formula  space group  system  method  result  expt.
Ni3 Ta2  P4/nmm  -  r2SCAN+rVV10, from the Fermi surface  mean intraband plasma frequency 3.85 eV  -
Sb2 Zn1  P4_32_12  -  r2SCAN with spin-orbit coupling  ΔE_valley (VBM, r2SCAN) 0.000 meV  -
In1 Na1 O2  R-3m  -  HSE06  theoretical minimum direct band gap 3.74 eV  band gap 3.9 eV (rhombohedral delafossite, powder, diffuse reflectance spectroscopy)
Au3Tl2Bi  P-6m2  -  PBE  ρ_calc 12.46 g cm⁻³; energy relative to the most stable decomposition products 105 meV/atom; E_coh 2.56 eV/atom; D(E_F) 0.47 per eV per atom  -
Sr2PbSe3  P-3m1  -  r2SCAN, of the electrons alone, at long wavelengths  Δn 0.140; optical index n 2.530  -
C6 Ca1 Mg1 P1  P3m1  -  r2SCAN  cell volume per atom 13.0 Å³/atom  -
Bi1 Br1 Cl5 Li3  P1  -  PBEsol  ρ_calc 3.67 g cm⁻³  -
Br1 Cl1 Zr2  R3m  temperature: 300, doping: 20  r2SCAN  electron conductivity effective mass m*_c (n = 10²⁰ cm⁻³, T = 300 K) 1.19 mₑ; Fermi surface complexity factor at 300 K for an electron concentration of 10²⁰ cm⁻³ 5.6; conductivity effective mass at a hole concentration of 10²⁰ cm⁻³ and 300 K 0.80 mₑ; Fermi surface complexity factor at 300 K for a hole concentration of 10²⁰ cm⁻³ 1.3  -